When Cs3LuF6 (Fm-3m) is calculated with DFT-PBEsol (remark: doubtful), the directionally averaged hole effective mass (harmonic mean) is 3.570 m_e.
We ran DFT-PBEsol on V2NbCu3 (P4/mmm) and found that its lowest zone-centre optic mode frequency (negative when imaginary) is 104.9 cm^-1.
We ran r2SCAN+rVV10 on MgTl2P2 (P63/mmc) and found that its electronic density of states near the Fermi level (within about 0.2 eV) is 0.155 states/eV per atom.
When MgAu5Sn (P4/mmm) is calculated with DFT-PBEsol, the electronic density of states near the Fermi level (within about 0.2 eV) is 0.377 states/eV per atom.
When AgCuHgSnTe4 (I-4) (+3% uniaxial strain along [100]) is calculated with SevenNet-0 (machine-learned potential), the mean atomic volume is 33.1 Å3/atom.
When C3H5AuClN (P21/m) (at 1 GPa) is calculated with r2SCAN+D3(BJ), the calculated bandgap is 3.52 eV.
When BaAuNiF6 (C2) is calculated with DFT-HSE06 (remark: doubtful: the cells may be in different spin or electronic states, so their differences needn't come from the stated change), the magnetic moment is 0.11 Bohr magnetons per atom.
When Ag3AsO3 (R3c) (+0.75% biaxial strain in the (0001) plane) is calculated with DFT-PBEsol, the calculated smallest direct gap is 2.140 eV.
We ran DFT-r2SCAN on Ag2SiTe3 (Cm) (+6.75% shear strain between [100] and [010]) and found that its mean nearest-neighbour distance is 2.596 angstrom, its shortest Te nearest-neighbour distance is 2.477 angstrom and its first-shell Te bond distance (max.) is 3.147 angstrom.
We ran rMS-RPBEl on BaLiSi (P63/mmc) (on the lattice of BaZnSi) and found that its electronic density of states near the Fermi level (within about 0.2 eV) is 0.861 states/eV per atom.
We ran DFT-r2SCAN on Ba3Pb2Ge2 (Immm) and found that its electronic density of states near the Fermi level (within about 0.2 eV) is 0.570 states/eV per atom.
When YSc2Al2N5 (R3m) (-2% biaxial strain in the (0001) plane) is calculated with DFT-PBEsol, the strain energy is 13.92 meV per atom and the direction-averaged in-plane stress σip (positive for tension) is -10.60 GPa.
When Ca2SnPbAsP (P4mm) is calculated with DFT-r2SCAN, the unit-cell parameter a is 4.255 angstrom, the c-axis lattice parameter is 9.050 angstrom, the theoretical density is 5.189 g/cm³, the mean nearest-neighbour distance is 2.680 angstrom, the shortest As nearest-neighbour distance is 2.644 angstrom and the first-shell As bond distance (max.) is 3.011 angstrom.
We ran HSE06+BSE on Rb3TeO3F3 (R3) (on the lattice of Cs3TeO3F3) and found that its binding energy of the first direct exciton is 2.813 eV and its lowest bright exciton energy is 2.389 eV.
We ran DFT-HSE06 on HfCoGa5 (P4/mmm) and found that its electronic density of states near the Fermi level (within about 0.2 eV) is 0.298 states/eV per atom.
We ran DFT-r2SCAN on Al4GaNP4 (Imm2) (-2% uniaxial strain along [001]) and found that its CBM effective mass is 0.25 m_e.
We ran r2SCAN+rVV10 on NiCu6 (C2/m) and found that its mean atomic volume is 11.1 Å3/atom.
We ran r2SCAN+rVV10 on Nb6MoRu (I4/mmm) (remark: doubtful: it includes the strain energy of another functional's geometry) and found that its formation energy from the elements is -0.18 eV/atom.
We ran DFT-HSE06 on Sr2LiAgIn4Sn2 (Amm2) and found that its electronic density of states near the Fermi level (within about 0.2 eV) is 0.152 states/eV per atom.
We ran DFT-PBEsol on PbLa2Se3 (P-3m1) and found that its formation energy from the elements is -1.48 eV/atom.
We ran r2SCAN+SOC on CoNiAgSb4 (C2/m) (+1% biaxial strain in the (010) plane) and found that its electronic density of states near the Fermi level (within about 0.4 eV) is 0.519 states/eV per atom.
When M-carbon (C) (C2/m) is calculated with GFN1-xTB (tight binding), the mean atomic volume is 5.8 Å3/atom. In experiments on C (Fd-3m), the volume is 5.67 Å³/atom (323 K, diffraction).
We ran DFT-r2SCAN on KTl3I4 (Cmmm) and found that its formation energy from the elements is -1.11 eV/atom.
We ran HSE06+D3 on Te2Se (P63mc) (+3% uniaxial strain along [0001]) and found that its calculated bandgap is 0.95 eV.